First-principles data

nitratine (sodium nitrate) in R-3c by LDA => calculated bandgap 2.94 eV
tetragonal SrC2 in I4/mmm, -4.5% biaxial strain in the (001) plane by SCAN0 => calculated bandgap 3.54 eV
Mg5PdAl in P4/mmm, on the lattice of Mg5PdIn by r²SCAN => calculated bandgap 0.00 eV
aluminum antimonide (AlSb) by PBEsol => calculated bandgap 1.14 eV; vs lab value: band gap = 1.62 eV (zincblende)
ordered Mg0.5Zn0.5O in Pmmn, +2% isotropic strain within the (100) plane by optB88-vdW => calculated bandgap 2.22 eV; vs lab value: Mg0.5Zn0.5O (alloy, P63mc): band gap = 4.5 eV (film)
2H-copper aluminum oxide in P6_3/mmc by HSE06 => calculated bandgap 3.48 eV
RbBa2TaO5 in Immm, +0.8% isotropic strain within the (010) plane by HSE06 => calculated bandgap 4.71 eV
Al3NAs2 in P3m1 by HSE06 => calculated bandgap 0.00 eV
BaPtTeO6 in P312 by DD-r2SCANH => calculated bandgap 4.95 eV
Ti3Mo in Immm by HISS => calculated bandgap 0.00 eV
MgAl2GeN4 in I-42m by r²SCAN => calculated bandgap 3.95 eV
copper selenite (CuSeO3) in P-1 by GW (G0W0 from HSE06) (remark: not the ground state) => calculated bandgap 4.72 eV; vs lab value: CuSeO3 (phase not stated): band gap = 3.9 eV
titanium dioxide-II in Pbcn, (001) in-plane biaxial strain of -1.5%, no out-of-plane cell relaxation by DD-r2SCANH => calculated bandgap 4.42 eV; vs lab value: TiO2 (Pbcn): optical gap = 3.18 eV (nanostructure, roughly, taken as an indirect gap, at an unstated temperature, by EELS and diffuse reflectance, on a nanocrystalline powder)
α-Zn2V2O7 in C2/c, +0.75% shear strain between [010] and [100] by HSE06 => calculated bandgap 4.04 eV
Sr2NiP in Amm2, in the unit cell of Ca2NiP by LDA => calculated bandgap 0.00 eV
Al2NP in Cm, -3% uniaxial deformation along [100], cell otherwise fixed by sX-LDA => calculated bandgap 0.56 eV